First-principles data

With DFT-r2SCAN, we obtain for matlockite-type BiOI a volume of 25.7 A^3/atom. As measured, BiOI (P4/nmm) has a volume of 24.16 Å³/atom (diffraction).
Calculations on TiCl₂ [P6₃/mmc] with optB86b-vdW yield a volume of 19.0 A^3/atom.
With DFT-r2SCAN, we obtain for CaRuO₃ [Pnma] a volume of 11.3 A^3/atom. Experiment gives it a volume of 11.29 Å³/atom (diffraction).
With DFT-r2SCAN, we obtain for YSc5N6 [C2/m] a volume of 11.9 A^3/atom.
Calculations on spinel MgRh2O4 [Fd-3m] with r2SCAN+U yield a volume of 11.2 A^3/atom. Experimentally, it has a volume of 11.08 Å³/atom (diffraction).
With DFT (LDA), we obtain for CuGaI4 [I-4] a volume of 32.7 A^3/atom. Experimentally, it has a volume of 35.91 Å³/atom (diffraction).
With DFT-r2SCAN, we obtain for Y₂MoRuB₄ [Pmn2₁] a volume of 12.8 A^3/atom.
With DFT-PBEsol, we obtain for V₂B₂C [R-3m] a volume of 8.1 A^3/atom.